First-principles data

* sodium sulfhydrate (NaHS) (No. 11), (110) surface, thickness t = 8.7 Å: PBEsol EA 1.82 eV
* Pb3MgI8 (No. 10), nanosheet, layer count 2: PBE+D3(BJ) mean nearest-neighbour distance 3.105 angstrom, thickness between the outermost atoms 10.94 angstrom, mean interlayer spacing ⟨d⟩ 6.959 angstrom
* Sc3Y2N5 (No. 71): PET-MAD-S 1.6 (machine-learned potential) polycrystalline shear modulus in the Voigt-Reuss-Hill approximation 136.7 GPa, Hill-averaged Young's modulus 322.2 GPa
* Bi7As (No. 160): PET-MAD-S 1.6 (machine-learned potential) Debye temperature (elastic) 123.3 K
* NiPtFe2 (No. 65), Co substituting for Ni (Co_Ni), x_Co = 12.5%: PBE a-axis length 5.219 angstrom, lattice parameter b 7.378 angstrom, unit-cell edge length c 2.657 angstrom, ⟨dNN⟩ (dopant site, 12-fold coordination) 2.621 angstrom, lattice volume change on a per-atom basis 0.139 %
* AlSc (No. 166): rSCAN mean density of states in a window of roughly ±0.4 eV centred on EF 0.429 states/eV per atom
* RuCePO (No. 129), (100) surface, thickness t = 6.0 Å: PBEsol calculated bandgap energy 0.00 eV; vs experimental value: bulk RuCePO (P4/nmm): band gap = 0 eV (a metal, no gap)
* YRh2 (Fd-3m): PBE (remark: doubtful: the average over energy may be far from the value at the Fermi level itself, and can even change the other way) mean density of states in a window of roughly ±0.4 eV centred on EF 0.695 states/eV per atom
* nickel monoboride (NiB) (No. 63), neutral Ni vacancy (V_Ni), 24-atom supercell, B-rich conditions: rev-vdW-DF2 (remark: doubtful: it includes the strain energy of another functional's geometry) ΔEf 1.12 eV
* sphalerite zinc monoselenide, (110) surface, thickness t = 10.0 Å: PBEsol ionisation energy 5.66 eV; vs experimental value: ionisation energy = 6.82 eV ((110) face, photothreshold)
* strontium digallide (SrGa2) (No. 191), K substituting for Sr (K_Sr), 1 out of 8: vdW-DF2 mean density of states in a window of roughly ±0.4 eV centred on EF 0.460 states/eV per atom
* Ga2In3Al5As10 (No. 6): r2SCAN conduction-band effective mass 0.09 m_e
* TiGeO4 (No. 88), (001) surface, thickness t = 5.1 Å: HSE06 calculated bandgap energy 4.48 eV
* bismuth tellurium iodide (BiTeI) (No. 156), nanosheet, layer count 3: PBE+D4 cleavage energy 0.33 J/m^2
* LiBaGaF6 (P312), neutral H interstitial, 27-atom cell: rSCAN net μ_spin per cell 1 μ_B, maximum atom-resolved spin moment 0.379 μ_B
* Ga4In3Al5Te2Se10, nanosheet: PBE (remark: doubtful) ionisation energy 5.63 eV
* elemental tin (Sn) (No. 194), (0001) surface, hydrogen-terminated film, 3.8 Å thick: PBE EA 4.54 eV
* Mg2CdZn2S5 (R3m): PBEsol bulk elastic modulus 65 GPa
* PtNiGe2 (P21/m), (010) surface, 7.2 Å film: PBE+rVV10L mean density of states in a window of roughly ±0.2 eV centred on EF 0.498 states/eV per atom
* AgBaO2 (No. 63), (001) surface, thickness t = 6.6 Å: PBE mean density of states in a window of roughly ±0.2 eV centred on EF 0.430 states/eV per atom
* GaAlIn4P3As3 (No. 8): r2SCAN avg. distance from Ga to its 4 NNs 2.458 angstrom, avg. distance from Al to its 4 NNs 2.467 angstrom
* Ta5B6 (No. 65): r2SCAN a-axis length 3.144 angstrom, lattice parameter b 22.65 angstrom, unit-cell edge length c 3.287 angstrom; vs experimental value: a = 3.139, b = 22.602, c = 3.289 Å (diffraction, on the paper's own axes)
* WMo (Cmmm), (010) surface, 18.0 Å film: PW91 calculated bandgap energy 0.00 eV
* Mn2BaP2, film, in (101) orientation,, film thickness ~11 Å: PBE work function Φ 3.87 eV
* Al2GaSb3 (No. 156), (11-20) surface, thickness t = 8.8 Å: PBE mean nearest-neighbour distance 2.683 angstrom, geometric slab thickness excluding atomic radii 7.210 angstrom, minimum interatomic distance 2.668 angstrom
* caesium triiodide (CsI3) (No. 62), (001) surface, thickness t = 15.7 Å: PBE ionisation energy 6.06 eV
* MgAu2TiGe2 (R3m): RPBE (remark: doubtful: it includes the strain energy of another functional's geometry) ΔHf -0.30 eV atom⁻¹
* hexagonal cadmium(II) telluride: PBE+D3(BJ) calculated direct gap Eg,dir 0.793 eV; vs experimental value: CdTe (P63mc): band gap = 1.47 eV (film, UV-Vis absorption)
* SnGe2SeTe2 (No. 8), (010) surface, thickness t = 4.2 Å: PET-OMat-S (machine-learned potential) E_surf 0.15 J/m^2
* SnSi2Ge3 (P3m1), (11-20) surface, 6.1 Å film, hydrogen-capped: r2SCAN EA 3.13 eV
* magnesium metagermanate (MgGeO3) (No. 12): PBEsol mean atomic volume 10.1 Å3/atom; vs experimental value: MgGeO3 (C2/c): volume = 10.88 Å³/atom (293 K, diffraction)
* boron nitride (BN) (No. 187), nanosheet, 1-layer-thick film: LDA EA 1.65 eV; vs experimental value: BN (cubic, F-43m): electron affinity = -0.3 eV